Simulation summary

We ran r2SCAN+rVV10 on Ni(NH3)2I2 [Imm2, No. 44] and found that its formation energy is -0.38 eV per atom. Experiment gives Ni(NH3)2I2 (phase not stated) a formation enthalpy of -350 kJ/mol (single crystal). We ran r2SCAN+rVV10 on Cs3BiSb6 [R3c, No. 161] and found that its density is 4.82 g/cm³, its energy above competing phases is 42 meV/atom and its cohesive energy is 2.53 eV/atom. We ran r2SCAN+U on La3FeO5 [Cm, No. 8] and found that its largest atomic moment is 2.69 μB, its magnetisation is 0.00 T and its lead of parallel spins over the best other order is -9 meV per magnetic atom. When EuMo6S8 [R-3] is calculated with DFT-r2SCAN, the density is 5.78 g/cm³, the energy above competing phases is -45 meV/atom, the cohesive energy is 5.03 eV/atom and the states at Fermi level is 0.73 per eV per atom. We ran DFT-r2SCAN on LuCu2O4 [I41/a, No. 88] and found that its volume is 10.5 Å³ per atom. When ScHfTaO6 [Cc] is calculated with DFT-PBE, the density is 6.68 g/cm³ and the cohesive energy is 7.42 eV/atom. When NaCuMoO4(OH) [Pnma, No. 62] is calculated with DFT-r2SCAN, the density is 4.04 g/cm³, the energy above competing phases is 6 meV/atom and the cohesive energy is 4.70 eV/atom. We ran DFT-HSE06 on LuO(OH) [Pca21, No. 29] and found that its magnetic moment is 0.00 μB per atom. We ran DFT-PBEsol on CoNi14In7 [C2/m, No. 12] and found that its formation energy is -0.09 eV per atom. We ran DFT-r2SCAN on KTcCuH9 [Amm2, No. 38] and found that its density is 2.70 g/cm³, its energy above competing phases is 32 meV/atom and its cohesive energy is 2.78 eV/atom. We ran r2SCAN+rVV10 on elpasolite Cs2KYF6 and found that its density is 4.11 g/cm³ and its energy above competing phases is -22 meV/atom. When NbCo2Pt [I4/mmm, No. 139] is calculated with DFT-r2SCAN, the magnetic moment is 0.00 μB per atom. We ran DFT-r2SCAN on W8Re3C6 [P-3m1] and found that its magnetic moment is 0.00 μB per atom. We ran r2SCAN+rVV10 on Al3RhO6 [R32, No. 155] and found that its formation energy is -2.72 eV per atom. When Sr2CuO2Br2 [I4/mmm, No. 139] is calculated with r2SCAN+rVV10, the shear modulus is 32 GPa and the Young's modulus is 78 GPa. We ran DFT-r2SCAN on HfNiGa [P63/mmc, No. 194] (spin-unpolarized) and found that its shear modulus is 63 GPa and its Young's modulus is 166 GPa. We ran r2SCAN+U on BiCoF6 [P-1, No. 2] and found that its largest atomic moment is 3.15 μB, its magnetisation is 0.00 T and its lead of parallel spins over the best other order is -9 meV per magnetic atom. We ran r2SCAN+rVV10 on CsBe4AsP2 [P4/mmm, No. 123] and found that its formation energy is -0.42 eV per atom. We ran DFT-r2SCAN on SrLuCuTe3 [Cmcm, No. 63] and found that its density is 6.72 g/cm³, its energy above competing phases is -6 meV/atom and its cohesive energy is 4.16 eV/atom. When beta-LiAsSe2 is calculated with DFT-HSE06, the calculated least direct gap is 1.36 eV. In the lab, it shows a band gap of 1.06 eV (powder). When delafossite-type CuTaN2 is calculated with DFT-HSE06, the calculated band gap is 1.52 eV. In experiments on CuTaN2 (R-3m), the optical gap is 1.5 eV (powder, diffuse reflectance). When FeGeSb2 [I-42d, No. 122] is calculated with DFT-r2SCAN, the largest atomic moment is 3.09 μB, the magnetisation is 0.00 T, the size of the spin polarisation at Fermi level is 0.0 % and the lead of parallel spins over the best other order is -158.4 meV per magnetic atom. We ran DFT-r2SCAN on BaAg2ZrSe4 [P2, No. 3] and found that its magnetic moment is 0.00 μB per atom. When NaBF4 [F-43m, No. 216] is calculated with DFT-PBE, the density is 1.99 g/cm³ and the cohesive energy is 4.83 eV/atom. When NaBF4 (phase not stated) is measured, the density is 2.47 g/cm³ (298 K, orthorhombic crystals). When Co5H [I4/m, No. 87] is calculated with DFT-PBE, the largest atomic moment is 1.55 μB, the magnetisation is 1.60 T, the size of the spin polarisation at Fermi level is 72 % and the lead of parallel spins over the best other order is 132 meV per magnetic atom. We ran DFT-r2SCAN on Gd2NiAu [Amm2] and found that its magnetic moment is 3.72 μB per atom. When Cs2MnPdCl6 [Cmcm] is calculated with r2SCAN+U+rVV10, the volume is 25.7 Å³ per atom. When FeCrO2(OH)2 [P21/c] is calculated with DFT-r2SCAN, the bulk modulus is 185 GPa. When Rb3Bi2Br9 [P321] is calculated with DFT-HSE06, the calculated least direct gap is 3.27 eV. In experiments on Rb3Bi2Br9 (orthorhombic, Pnma), the band gap is 2.62 eV. When TiSnF8 [P2/c, No. 13] is calculated with r2SCAN+rVV10, the formation energy is -3.11 eV per atom. When PbCl2-type BaBrCl is calculated with DFT-HSE06, the magnetic moment is 0.00 μB per atom. When hexagonal LaBr3 is calculated with DFT-PBE, the formation energy is -2.02 eV per atom. Experiment gives it a formation enthalpy of -907.2 kJ/mol.